Simulation summary

Compound & Symmetry & System & Theory & Remark & Result & lab value \\
\hline
BiAgPCl & R3m & 2D sheet, 2-layer & rev-vdW-DF2 & - & cleavage energy E$_{cl}$ 1.11 J m⁻² & - \\
W2MoSi6 & C222 & (001) surface, 6.6 Å film & PET-OMat-S (machine-learned potential) & - & γ$_{surf}$ 1.81 J m⁻² & - \\
AlGa$_{2}$InO$_{6}$ & Cm & - & GGA-PBEsol & - & E$_{f}$ -2.11 eV atom⁻¹ & - \\
cubic perovskite HgCsF$_{3}$ & - & - & GGA-PBE & - & unit cell dimension a 4.672 Å & a = 4.57 Å (cubic perovskite) \\
Al6AsP2Sb3 & P31m & - & r²SCAN & - & bulk modulus B 67 GPa & - \\
Ge5C3 & P-43m & - & r²SCAN & - & volume 14.4 Å³ per atom & - \\
WNbS$_{4}$ & Cm & - & optB88-vdW & - & near-Fermi-level density of states (DOS, window half-width ≈ 0.2 eV) 0.448 states/eV per atom & - \\
InNiTh & P-62m & Pt dopant on a Ni site (next to 3 In and 6 Th), 16.7% Pt substitution & GGA-PBEsol & - & near-Fermi-level density of states (DOS, window half-width ≈ 0.4 eV) 0.610 states/eV per atom & - \\
FeNi & Pmma & - & vdW-DF2 & - & net magnetic moment μ 1.63 Bohr magnetons per atom & Fe0.5Ni0.5 (alloy, Fm-3m): saturation moment per atom 1.56 μB (single crystal, 300 K, disordered, volume magnetization) \\
alpha-tin(II) oxide & P4/nmm & 2D sheet, 2-layer & PBE+D3(BJ) & - & conduction band minimum below the vacuum level 3.48 eV & SnO (P4/nmm): electron affinity 3.8 eV (printed film about 4 nm thick, UPS) \\
CuAuSn & I4/mmm & - & GGA-PBEsol & - & volume 17.7 Å³ per atom & - \\
L12 Ni$_{3}$Mn & - & (111) facet, d$_{slab}$ = 8.1 Å & DFT-LDA & - & net magnetic moment μ 1.33 Bohr magnetons per atom & - \\
Y$_{2}$GeSiO$_{7}$ & Cm & - & GGA-PBE & - & volume 13.9 Å³ per atom & - \\
NiAs2 & - & (111) film, about 10 Å thick, with Bi for the outermost As & GGA-PBEsol & - & near-Fermi-level density of states (DOS, window half-width ≈ 0.2 eV) 0.658 states/eV per atom & - \\
C54-titanium disilicide & - & (001) facet, d$_{slab}$ = 12.7 Å & GGA-PBEsol & - & work function φ 3.71 eV & TiSi2 (Fddd): work function 3.95 eV \\
NiCoFe$_{2}$ & Pmmm & (110) facet, d$_{slab}$ = 8.2 Å & GGA-PBEsol & - & near-Fermi-level density of states (DOS, window half-width ≈ 0.2 eV) 1.176 states/eV per atom; spin polarization near E$_{F}$ -68.28 %; highest spin moment of any atom 2.840 μB & - \\
ReMoTa$_{2}$S$_{8}$ & Cm & 2D sheet, 2-layer & r2SCAN+rVV10 & - & calculated energy band gap 0.00 eV & - \\
SnSi3GeC5 & C2221 & - & r²SCAN & doubtful & directional harmonic mean hole mass ⟨1/m$_{h}$*⟩⁻¹ 0.488 mₑ & - \\
In$_{3}$NP$_{2}$ & P3m1 & S dopant on a N site, 1/4 substitution & r²SCAN & doubtful & substitutional energy -2.52 eV & - \\
dhcp aluminium & P6$_{3}$/mmc & neutral interstitial H atom, cell size N$_{atoms}$ = 48 & r²SCAN & - & near-Fermi-level density of states (DOS, window half-width ≈ 0.4 eV) 0.332 states/eV per atom & - \\
α-germanium(II) selenide & Pnma & 2D sheet, 2-layer & rev-vdW-DF2 & doubtful & cleavage energy E$_{cl}$ 0.47 J m⁻² & - \\
TaNb3 & Fm-3m & (110) surface, 4.7 Å film & GGA-PBE & - & work function φ 4.46 eV & - \\
rutile-type cobalt difluoride & - & - & GGA-PBEsol & - & highest spin moment of any atom 2.683 μB & ordered moment 2.57 μB (for Co, at a low temperature) \\
GaInSeTe & P3m1 & Sb dopant on a Te site (next to 3 Ga), 1/8 substitution & PBE+D3(BJ) & doubtful & total spin moment m$_{s}$ of the cell 0.317 μB; highest spin moment of any atom 0.025 μB & - \\